First-principles data

HfVO4 (No. 26) by r²SCAN => magnetic moment 0.2 Bohr magnetons per atom
PtSeTe (No. 156), (11-20) facet, 3.9 Å thick film by rev-vdW-DF2 (remark: doubtful: it includes the strain energy of another functional's geometry) => surface energy 0.9 J/m^2
fluoroperovskite CsCaF3, strontium on the calcium site, on 1 of 7 sublattice sites by GGA-PBEsol => a-axis lattice constant 4.531 Å, ⟨d⟩ from the doped site to its 6 NNs 2.364 Å, ΔV/V (per-atom volumes) 2.284 %
Pd by WC => cell volume per atom 15 Å³ per atom [measured: volume 14.71 Å³/atom (diffraction)]